DFT results

crystal; space group; case; theory; remark; result; experiment
alpha-K3NiO2; -; neutral K vacancy (4-fold site), periodic cell with 24 atoms; HSE06; -; "computed electronic gap between occupied and empty levels 0.056 eV; total magnetization of the cell 5 μ_B; largest local magnetic moment (spin contribution) 1.335 μ_B"; -
SrZn3Sb3; R-3; neutral Zn-on-Sb antisite, 28-atom cell; GGA-PBEsol; -; density of states within about 0.4 eV of the Fermi energy 0.305 states/eV per atom; -
Hf3TiBi2P2; P3m1, #156; (11-20) facet, 7.5 Å thin film; r²SCAN; -; computed VBM–CBM gap 0.00 eV; -
Cd3Zn2SeTe4; I-4m2, #119; -; MACE-MPA-0 (machine-learned potential); -; average volume per atom 32.4 Å³/atom; -
Sr2LaMn2O7; I4mm, #107; -; HSE06; -; "density of states within about 0.4 eV of the Fermi energy 0.065 states/eV per atom; degree of spin polarisation around EF 100 %; largest local magnetic moment (spin contribution) 3.247 μ_B"; Sr2LaMn2O7 (bilayer Ruddlesden-Popper, tetragonal, type-A AFM, I4/mmm): ordered moment = 2.63 μB (for Mn, 20 K, single crystal neutron diffraction)
In6AlP5Sb2; R3m, #160; -; TM; doubtful: it includes the strain energy of another functional's geometry; formation energy from the elements -0.09 eV/atom; -
MgYPdAu; -; thin film exposing the (110) face, ≈12-Å-thick layer; GGA-PBEsol; -; WF 3.44 eV; -
MoAs2; C2/m; (110) surface, 12.1 Å film; GGA-PBEsol; -; WF 4.76 eV; -
Pd3NiZn2; Cmmm, #65; -; HISS; -; magnetization M 0.17 μB/atom; -
CaAg6Al6; C2/m; -; HSE06; -; density of states within about 0.4 eV of the Fermi energy 0.246 states/eV per atom; -
ScHf3N4; Pm-3m, #221; neutral Hf vacancy, periodic cell with 32 atoms; r²SCAN; -; density of states within about 0.4 eV of the Fermi energy 0.222 states/eV per atom; -
Cd6SeTe5; R3, #146; Cu dopant on a Cd site (site 4 of 4), substitution level 1/12; r²SCAN; -; "unit cell dimension a 7.844 Å; lattice parameter c 22.48 Å; average of the 4 shortest interatomic distances from the doping site 2.588 Å; volumetric strain based on volume per atom -2.830 %"; -
Rh2In2Sn; P4/mbm, #127; Si dopant on a Sn site, substitution level 1/6; r²SCAN; -; energy of substitution -0.14 eV; -
GaBNP; P3m1, #156; (11-20) facet, 9.5 Å thin film; LDA; -; E_vac − E_VBM 5.30 eV; -
Ti5Co3; P63/mcm; neutral Ti interstitial, 32-atom cell, Co-rich; BLYP; doubtful: it includes the strain energy of another functional's geometry; formation energy 2.79 eV; -
Y2Ru2O7; Fd-3m; Sn substituting for Y, 1 in 8; GGA-PBEsol; doubtful: the cells may be in different spin or electronic states, so their differences needn't come from the stated change; energy of substitution 5.36 eV; -
Fe5Co; P2/m, #10; -; MACE-MPA-0 (machine-learned potential); -; B0 218 GPa; -
Li5Y3; Amm2, #38; -; r²SCAN; doubtful: the cell and its end members may not have kept one structure; alloy formation energy referenced to the P63/mmc phases of lithium and yttrium 177.8 meV per atom; -
Ti3Ru; Immm, #71; (0 1 0) facet, 4.4 Å thin film; HSE06; -; computed VBM–CBM gap 0.00 eV; -
Ni3AuInBi; P3m1, #156; (11-20) facet, 4.4 Å thin film; HSE06; -; computed VBM–CBM gap 0.00 eV; -
In7P6Sb; Cm, #8; Pb dopant on an In site (site 5 of 7), substitution level 1/21; mBEEF; doubtful; "total magnetization of the cell 0.250 μ_B; largest local magnetic moment (spin contribution) 0.034 μ_B"; -
Mg4ZrTi3O12; P-1; -; MACE-MPA-0 (machine-learned potential); -; formation energy from the elements -3.04 eV/atom; -
IrRh2Pt; R-3m, #166; -; GGA-PBEsol; -; "elastic constant C13 176.1 GPa; elastic constant C33 566.9 GPa; elastic constant C44 137.6 GPa; Poisson's ratio from the Hill-averaged bulk and shear moduli 0.278; longitudinal acoustic velocity (polycrystalline average) 5.507 km s⁻¹; isotropic aggregate VS 3.053 km s⁻¹"; -
InGeBr3; R-3; (10-10) surface, 8.4 Å film; GGA-PBEsol; -; electron affinity χ 3.43 eV; -